Benchmark for Zn2TiO4 (P4122)

Lattice constant c
- expt.: 8.427 Å (diffraction)
- expt.: 8.415 Å (powder XRD)
- calculated, HSE06: 8.418 Å
- calculated, PBE: 8.49 Å